{"compound": "trigonal NbW3Se6Te2", "space_group": "P3m1", "system": "point defect Sb(Te) (site 1 of 2), 1 of 8 replaced", "method": "optB88-vdW", "density of states within about 0.4 eV of the Fermi energy [states/eV per atom]": 0.365}
{"compound": "Mg2HgZnS4", "space_group": "I-42m", "system": "(100) surface, 14.2 Å film", "method": "r2SCAN", "surface energy σ [J/m²]": 1.0}
{"compound": "Ti4AuN3", "space_group": "P63/mmc", "method": "LDA", "density of states within about 0.4 eV of the Fermi energy [states/eV per atom]": 0.438}
{"compound": "monoclinic Sr3Pd2As3", "space_group": "P2_1/m", "system": "point defect Va(Pd)^{0}, 32-atom simulation cell", "method": "PBEsol", "density of states within about 0.4 eV of the Fermi energy [states/eV per atom]": 0.371}
{"compound": "Ti3WCo2", "space_group": "P4/mmm", "system": "(110) surface, 8.6 Å film", "method": "PBEsol", "density of states within about 0.2 eV of the Fermi energy [states/eV per atom]": 1.061}
{"compound": "orthorhombic ordered In0.6Ga0.4As0.2Sb0.8(100) slab", "space_group": "Imm2", "system": "8.9 Å thick", "method": "r2SCAN+D4", "EA [eV]": 4.0}
{"compound": "GaTaO4", "space_group": "I41md", "system": "Hf substituting for Ta, 1 in 8", "measured": "undoped GaTaO4 (P2/c): band gap = 4.61 eV (powder, diffuse reflectance)", "method": "HSE06", "calculated widest DOS gap near the Fermi level E_F [eV]": 3.913, "calculated energy gap between occupied and unoccupied states [eV]": 0.000}
{"compound": "tetragonal Hf5Ru4Co(101) slab", "space_group": "P4/mmm", "system": "12.5 Å thick", "method": "r2SCAN+rVV10", "surface energy σ [J/m²]": 3.1}
{"compound": "monoclinic Si6CGe5", "space_group": "C2", "method": "LDA", "remark": "doubtful: it includes the strain energy of another functional's geometry", "formation energy from the elements [eV/atom]": 0.1}
{"compound": "tetragonal TiTaWAl", "space_group": "P4mm", "method": "PET-OMAD-S (machine-learned potential)", "formation energy from the elements [eV/atom]": -0.2}
{"compound": "2H-tungsten telluride", "system": "point defect Hf(W), 1 of 8 replaced", "measured": "WTe2 (1T' monolayer, Pmn21): band gap = 0.06 eV (monolayer, film, doped, ARPES)", "method": "PBE0", "remark": "doubtful", "calculated widest DOS gap near the Fermi level E_F [eV]": 0.777, "calculated energy gap between occupied and unoccupied states [eV]": 0.777}
{"compound": "triclinic Pb6S2Se3Te", "space_group": "P-1", "system": "point defect Va(Se)^{0} (site 2 of 2), 36-atom simulation cell", "method": "HSE06", "calculated widest DOS gap near the Fermi level E_F [eV]": 0.637, "calculated energy gap between occupied and unoccupied states [eV]": 0.637}
{"compound": "orthorhombic Hf2Zn3(001) slab", "space_group": "Cmcm", "system": "4.2 Å thick", "method": "LDA", "density of states within about 0.2 eV of the Fermi energy [states/eV per atom]": 1.218}
{"compound": "ZrPdIn2", "system": "(001) film, about 10 Å thick (on the ordered crystal's own axes), with Ga for the outermost In", "method": "PBEsol", "work function [eV]": 4.3}
{"compound": "tetragonal ZrTi2Mo", "space_group": "P4/mmm", "system": "vanadium substituting for titanium, 1 of 16 replaced", "method": "PBEsol", "density of states within about 0.4 eV of the Fermi energy [states/eV per atom]": 1.411}
{"compound": "rhombohedral scandium(III) selenide (Sc2Se3)", "space_group": "R-3m", "system": "atomically thin sheet, 3-layer slab", "measured": "bulk Sc2Se3 (Fddd): band gap = 2.13 eV", "method": "r2SCAN+rVV10", "calculated direct band gap [eV]": 2.227}
{"compound": "MgScCu2", "space_group": "P63/mmc", "system": "(10-10) surface, 3.8 Å film", "method": "PET-OMat-S (machine-learned potential)", "surface energy σ [J/m²]": 1.5}
{"compound": "orthorhombic BaAg5Zn2(100) slab", "space_group": "Immm", "system": "10.4 Å thick", "method": "N12", "remark": "doubtful: it includes the strain energy of another functional's geometry", "surface energy σ [J/m²]": 0.6}
{"compound": "tetragonal La2Rh4AgAs3", "space_group": "P-4m2", "system": "point defect Ag(La)^{0}, 30-atom simulation cell", "method": "HSE12s", "density of states within about 0.4 eV of the Fermi energy [states/eV per atom]": 0.376}
{"compound": "tetragonal MgNb2Ir2(100) slab", "space_group": "P4/mbm", "system": "7.6 Å thick", "method": "PET-OMat-S (machine-learned potential)", "surface energy σ [J/m²]": 2.3}
{"compound": "Au2AgAl", "space_group": "P4/mmm", "system": "(110) surface, 6.6 Å film", "method": "r2SCAN+D3(BJ)", "surface energy σ [J/m²]": 1.3}
{"compound": "tetragonal Nb2Mo(001) slab", "space_group": "I4/mmm", "system": "14.6 Å thick", "method": "r2SCAN", "surface energy σ [J/m²]": 2.6}
{"compound": "tetragonal Y2PtNiC", "space_group": "P4/mmm", "system": "point defect Va(Pt)^{0}, 30-atom cell, μ_i = μ_i(pure element)", "method": "HSE06", "remark": "doubtful: it includes the strain energy of another functional's geometry", "formation enthalpy [eV]": 2.3}
{"compound": "tetragonal YCo2BGe(100) slab", "space_group": "I4mm", "system": "7.4 Å thick", "method": "r2SCAN+rVV10", "surface energy σ [J/m²]": 2.4}